First-principles data

Q: What does GW (G0W0 from r2SCAN) give for RhSiTe (P2_1/c, no. 14)?
A: The calculated direct gap Eg^dir is 1.12 eV, the calculated Eg (with SOC) is 0.85 eV and the calculated direct gap Eg,dir with spin-orbit coupling included is 1.12 eV.

Task: estimate the GW (G0W0 from HSE06) result for Ag2HgSnSe2S2 (C2, no. 5).
Answer: calculated direct gap Eg^dir 1.10 eV, calculated Eg (with SOC) 1.09 eV and calculated direct gap Eg,dir with spin-orbit coupling included 1.09 eV

Task: estimate the HSE06 result for RbYbF3 (Pm-3m, no. 221).
Answer: calculated direct gap Eg^dir 1.08 eV

Q: What does HSE06 give for CaVSb2O8 (Cmmm, no. 65)?
A: The calculated direct gap Eg^dir is 2.34 eV and the calculated Eg (with SOC) is 2.18 eV.

Q: What does G0W0 from r2SCAN give for KCu3S2 (C2/m, no. 12) (geometry optimized with r2SCAN)?
A: The calculated direct gap Eg^dir is 1.62 eV.
When KCu3S2 (C2/m) is measured, the band gap is 1.46 eV (powder, UV-vis absorption).

Task: estimate the GW (G0W0 from r2SCAN) result for BaYCuTe3 (Cmcm, no. 63).
Answer: calculated direct gap Eg^dir 1.85 eV, calculated Eg (with SOC) 1.35 eV and calculated direct gap Eg,dir with spin-orbit coupling included 1.68 eV

Task: estimate the HSE06 result for K4Ru2H7P4O18 (P2_1/c, no. 14).
Answer: calculated direct gap Eg^dir 1.96 eV

Task: estimate the G0W0 from PBE result for tetragonal NdVO4 (geometry optimized with r2SCAN) (remark: 4f levels left out).
Answer: calculated direct gap Eg^dir 4.94 eV
When it is measured, the band gap is 3.72 eV (zircon, single crystal, optical absorption).